rock-salt CsF, at 3 GPa by r2SCAN+rVV10 → computed bandgap energy 5.92 eV; vs experiment: CsF (Fm-3m) at ambient pressure: band gap 10.0 eV
MnCoNi6 [P4/mmm], -1.5% uniaxial strain along [001], other dimensions held by PBE → computed bandgap energy 0.00 eV
berndtite (SnS2) [P-3m1], +0.5% biaxial strain parallel to (0001) by LDA (VWN) → computed bandgap energy 0.95 eV; vs experiment: SnS2 (P-3m1): band gap 2.21 eV (single crystal, grown by chemical vapor transport)
PbMg4Se5 [Imm2], at the lattice parameters of PbCd4Se5 by HSE06@PBE → computed bandgap energy 2.23 eV
β-GaAlO3, -1.2% biaxial strain parallel to (010) by HSE06@PBE → computed bandgap energy 4.92 eV; vs experiment: GaAlO3 (alloy, R-3c): band gap 6.45 eV (film, XPS energy-loss onset)
Al2NI [P-6m2], on the lattice of Ga2NI by HSE06 → computed bandgap energy 0.00 eV
PbTiTe3, two-dimensional (2D) nanosheet by HSEsol → computed bandgap energy 0.00 eV
ordered Cd0.5Zn0.5SnO3 [R3], -1% uniaxial deformation along [11-20] by HSE06@PBE → computed bandgap energy 2.97 eV